DFT results

r2SCAN gives a cubic LiCuBe₄(111) slab (space group F4̄3m, cubic) a surface energy of 2.1 J/m².
r2SCAN+rVV10 gives orthorhombic AgMnVSe₄ (space group Imma, orthorhombic) a calculated E_gap of 0.0 eV.
r2SCAN predicts that orthorhombic ZnNbF₆ (space group Cmmm, orthorhombic) has a formation energy of -2.9 eV per atom.
vdW-DF-cx predicts that GaSe (space group Pnnm) has a net spin moment of 0.0 μB per atom.
r2SCANh predicts that orthorhombic Tl₂TiO₅ (space group Pnma, orthorhombic) has a formation energy of -1.7 eV per atom.
r2SCAN gives monoclinic Nb₃CrSb₈ (space group Pm, monoclinic) a calculated E_gap of 0.0 eV.
r2SCAN+U gives hexagonal LuCuO₃ (space group P6₃cm, hexagonal) an atomic volume of 12 Å³ per atom.
r2SCAN gives cubic Os₂FeSi (space group Fm3̄m, cubic) a net spin moment of 1.0 μB per atom.
r2SCAN gives cubic MnFeCoGe (space group F4̄3m, cubic) a density ρ of 8.82 g cm⁻³, an energy relative to competing phases of 129 meV atom⁻¹, an E_coh of 4.20 eV per atom and an electronic density of states at the Fermi level N(E_F) of 0.48 per eV per atom.
r2SCAN+U gives monoclinic NiMoO₃ (space group C2, monoclinic) a density ρ of 6.20 g cm⁻³ and an energy relative to competing phases of 103 meV atom⁻¹.
r2SCAN+rVV10 predicts that Sr2AgF7 (space group P-1) has a calculated E_gap of 1.3 eV.
r2SCAN gives orthorhombic Sr₂TiO₃ (space group Immm, orthorhombic) a formation energy of -2.9 eV per atom.
In the lab, NaAsSe2 (Pbca) shows a volume of 26.13 Å³/atom (diffraction). r2SCAN+rVV10 predicts that monoclinic NaAsSe₂ (space group Pc, monoclinic) has an atomic volume of 26 Å³ per atom.
r2SCAN+rVV10 predicts that a trigonal W₃As₄Se₁₂(101̄0) slab (space group P31m, trigonal) has a surface energy of 1.1 J/m².
r2SCAN gives orthorhombic Sr₃Ca₅Mn₈O₂₄ (space group Pmc2₁, orthorhombic) an incompressibility of 196 GPa.
r2SCAN gives triclinic In₂AlN₂ (space group P1, triclinic) a density ρ of 6.09 g cm⁻³, an energy relative to competing phases of 56 meV atom⁻¹, an E_coh of 4.23 eV per atom and an electronic density of states at the Fermi level N(E_F) of 0.09 per eV per atom.
r2SCAN+rVV10 gives monoclinic LuGa₃O₆ (space group P2₁/c, monoclinic) a density ρ of 7.72 g cm⁻³, an energy relative to competing phases of 29 meV atom⁻¹ and an E_coh of 5.67 eV per atom.
r2SCAN gives Pd3Si (space group I-4) an incompressibility of 187 GPa.
r2SCAN+rVV10 predicts that monoclinic MoSn₃As₆ (space group P2₁, monoclinic) has a formation energy of -0.1 eV per atom.
r2SCAN gives tetragonal Li₂Ru₂Ge₂B (space group I4/mmm, tetragonal) a formation energy of -0.2 eV per atom.
HSE06+D3 gives orthorhombic FeSnSe₃ (space group C222, orthorhombic) a net spin moment of 0.0 μB per atom.
r2SCAN+U gives monoclinic CoPd₂ZrO₆ (space group C2/c, monoclinic) an atomic volume of 11 Å³ per atom.
r2SCAN predicts that orthorhombic dilithium peroxide (space group Immm, orthorhombic) has a net spin moment of 0.0 μB per atom.
r2SCAN predicts that ZrMoGa3 (space group Cmme) has a density ρ of 7.88 g cm⁻³, an energy relative to competing phases of 96 meV atom⁻¹, an E_coh of 4.33 eV per atom and an electronic density of states at the Fermi level N(E_F) of 0.49 per eV per atom.